{"formula": "Mo4Pt3Ir", "sg": "Cmm2", "xc": "PET-OMat-S (machine-learned potential)", "remark": "without LO-TO splitting", "maximum zone-center phonon frequency (no LO-TO splitting) [cm^-1]": 222}
{"formula": "Zn2Hg2MgSe5", "sg": "I-4m2", "xc": "r²SCAN+rVV10", "direction-averaged hole mass m_h (harmonic mean) [m_0]": 0.213}
{"formula": "AgLa2Y", "sg": "P4mm", "xc": "DFT-HSE06", "theoretical band gap E_g [eV]": 0.00}
{"formula": "Rb3At2IBr3Cl3", "sg": "Cm", "xc": "TASK", "average electron effective mass [m_0]": 2.97}
{"formula": "ordered MgSe0.5Te0.5", "sg": "R-3m", "case": "+1% axial strain along [1-100] at fixed cross-section", "xc": "SOGGA11", "theoretical band gap E_g [eV]": 0.78}
{"formula": "Ti2HfS6", "sg": "P-31m", "case": "biaxially strained by -1.5% in the (0001) plane, cell otherwise fixed", "xc": "HSE06+D3(BJ)", "theoretical minimum direct band gap [eV]": 1.484, "energy relative to the unstrained structure [meV per atom]": 5.469, "direction-averaged in-plane stress σ_ip (positive for tension) [GPa]": -3.170}
{"formula": "Al3InP2Sb2", "sg": "P3m1", "xc": "DFT-PBEsol", "mean atomic volume [Å^3/atom]": 25.9}
{"formula": "PtS", "sg": "P42/m", "case": "uniaxial strain ε = -4.5% along [110]", "xc": "DFT-HSE06", "theoretical minimum direct band gap [eV]": 1.185, "expt.": "unstrained PtS (P42/mmc): band gap = 0.64 eV (thermal gap)"}
{"formula": "SnZr4C2As", "sg": "P-6m2", "xc": "WC", "remark": "doubtful: the average over energy may be far from the value at the Fermi level itself, and can even change the other way", "DOS within ~0.2 eV of E_F [states/eV per atom]": 0.307}
{"formula": "ordered Ge0.5Si0.5C", "sg": "R3m", "case": "uniaxial strain ε = +0.5% along [0001]", "xc": "DFT-r2SCAN", "energy relative to the unstrained structure [meV per atom]": 0.403, "uniaxial stress (tension positive) [GPa]": 2.337}
{"formula": "AlGaPAs", "sg": "R3m", "case": "uniaxial strain ε = -3% along [0001]", "xc": "DFT-PBEsol", "theoretical minimum direct band gap [eV]": 0.877}
{"formula": "scheelite-type CaMoO4", "sg": "I41/a", "case": "+1% biaxial strain in the (001) plane", "xc": "RS-DDH", "theoretical minimum direct band gap [eV]": 5.817, "expt.": "unstrained CaMoO4 (tetragonal scheelite, I41/a): band gap = 3.79 eV (powder, UV-vis diffuse reflectance)"}
{"formula": "BeLiP", "sg": "F-43m", "xc": "DFT-PBEsol", "compression modulus [GPa]": 79}
{"formula": "ordered Ba2Zn0.5Cd0.5", "sg": "Cmmm", "case": "-1.5% isotropic strain within the (001) plane", "xc": "DFT-HSE06", "mean atomic volume [Å^3/atom]": 45.5}
{"formula": "VFeCoGa", "sg": "F-43m", "case": "+1.6% biaxial strain in the (001) plane", "xc": "PBEsol+SOC", "DOS within ~0.2 eV of E_F [states/eV per atom]": 0.785, "largest single-site spin moment (m_max) [μB]": 0.556, "largest single-atom μ_orb (magnitude) [μB]": 0.013}
{"formula": "AlAcTe2", "sg": "P21/m", "xc": "DFT-r2SCAN", "average nearest-neighbor distance for aluminum atoms [Å]": 2.689}
{"formula": "ordered In0.5Ga0.5P", "sg": "C2/m", "xc": "DFT-r2SCAN", "DOS within ~0.4 eV of E_F [states/eV per atom]": 0.470, "highest zone-center phonon frequency of the computed cell [cm^-1]": 268.0}
{"formula": "SrNbNiAs2", "sg": "I-4m2", "xc": "DFT-PBEsol", "compression modulus [GPa]": 77}
{"formula": "Cs3SbTe3", "sg": "R3m", "xc": "GW (G0W0 from r²SCAN)", "theoretical band gap E_g [eV]": 2.45}
{"formula": "ordered Na0.5K1.5S", "sg": "P-4m2", "xc": "DD-RSH-CAM", "theoretical minimum direct band gap [eV]": 4.525}
{"formula": "epsilon-TiO", "xc": "DFT-r2SCAN", "ρλ figure of merit for c-axis transport [10⁻¹⁶ Ω m²]": 58.15}
{"formula": "NbAg3S2Te2", "sg": "Cmm2", "xc": "DFT-r2SCAN", "ρ [g/cc]": 5.069, "average nearest-neighbour interatomic distance [Å]": 2.504, "length of lattice vector a [Å]": 8.478, "b-axis lattice constant [Å]": 9.157, "cell parameter along the c axis [Å]": 6.210, "mean bond length at the Te site for 4-fold coordination [Å]": 2.748}
{"formula": "Zn4ScSr", "sg": "Pmmm", "case": "constrained to the CaScZn4 lattice", "xc": "DFT-r2SCAN", "DOS within ~0.2 eV of E_F [states/eV per atom]": 0.527}
{"formula": "Al3Pd2Y", "sg": "P6/mmm", "xc": "DFT-PBEsol", "mean atomic volume [Å^3/atom]": 17.2}